Simulation summary

We ran HSEsol on VBAsO in P4/nmm and found that its net magnetic moment is 0.66 μB/atom. We ran r²SCAN on high-temperature V3O5 in C2/c (at 7.5 GPa) and found that its net magnetic moment is 0.62 μB/atom. We ran LDA on Ca$_{2}$V$_{3}$O$_{8}$ in C2/m and found that its net magnetic moment is 0.23 μB/atom. When Mn$_{4}$Pt$_{2}$CuAg in C222 is calculated with r²SCAN, the net magnetic moment is 0.01 μB/atom. We ran GGA-PBEsol on InFeIr$_{2}$ in Fm$\bar{3}$m and found that its net magnetic moment is 1.08 μB/atom. When CrCu$_{4}$ in I4/m (with the lattice vectors of CrIr$_{4}$) is calculated with r²SCAN, the net magnetic moment is 0.79 μB/atom. When BaRuGeO$_{6}$ in P312 is calculated with vdW-DF-C09, the net magnetic moment is 0.00 μB/atom. When L12 MnPt3 in Pm-3m is calculated with r²SCAN, the net magnetic moment is 1.15 μB/atom. Experiment gives it a net moment of 1.01 μB/atom (give or take 0.08, on a bulk sample).